Relaxed structures from a DFT study of Se on S's site in Sb2S3 (Pnma)

They can include metastable forms and reference structures, such as a clean host or a free molecule. Learned potentials proposed many of the starting structures, and made any amorphous part.

A periodic cell (S35Sb24Se, charge -4), relaxed in DD-RSH-CAM:
60
Lattice="0 0 -11.2231 0 -11.4668 0 -11.522 0 0" pbc="T T T"
Sb -7.59 -10.226 -11.169
Sb -0.018 -10.196 -11.164
Sb -9.6 -6.728 -10.353
S -5.75 -1.364 -10.353
S -2.092 -1.256 -10.442
Sb -5.804 -6.841 -10.288
Sb -1.912 -6.829 -10.315
S -9.579 -1.377 -10.337
S -1.964 -9.151 -9.552
S -9.619 -9.069 -9.569
S -5.757 -9.152 -9.53
Sb -11.039 -3.247 -9.459
Sb -8.121 -3.192 -9.423
Sb -3.859 -2.425 -9.315
S -0.042 -6.167 -8.774
S -7.696 -6.232 -8.727
S -3.865 -6.207 -8.666
S -0.039 -0.555 -7.391
S -7.674 -0.524 -7.359
S -3.841 -0.537 -7.444
Sb -11.007 -9.02 -6.78
Sb -3.861 -8.122 -6.817
Sb -8.103 -8.917 -6.648
S -5.703 -3.463 -6.55
S -9.616 -3.414 -6.554
S -1.916 -3.501 -6.528
S -9.617 -7.13 -5.845
Sb -5.814 -1.151 -5.792
Sb -1.918 -1.154 -5.828
Sb -9.612 -1.073 -5.786
S -5.724 -7.068 -5.727
S -2.049 -6.993 -5.719
Sb -11.463 -4.51 -4.919
Sb -7.508 -4.527 -4.907
Sb -3.706 -4.651 -4.828
S -3.874 -9.903 -4.468
Se -0.008 -10.099 -4.417
S -7.791 -9.997 -4.407
S -7.645 -2.286 -3.888
S -11.517 -2.301 -3.842
S -3.811 -2.344 -3.702
Sb -2.073 -8.711 -3.164
Sb -5.711 -8.756 -3.138
S -9.552 -5.142 -3.144
S -1.853 -5.131 -3.055
Sb -9.608 -8.777 -2.987
S -5.786 -5.145 -3.047
Sb -9.583 -3.06 -1.865
S -5.818 -10.884 -1.808
S -1.908 -10.828 -1.794
Sb -2.007 -2.977 -1.764
S -9.598 -10.86 -1.698
Sb -5.675 -3.017 -1.714
S -3.895 -8.056 -1.17
S -7.679 -8.012 -1.033
S -0.024 -7.995 -1.033
S -7.722 -4.252 -0.452
S -11.424 -4.245 -0.501
S -3.832 -4.165 -0.418
Sb -3.795 -10.345 -0.042
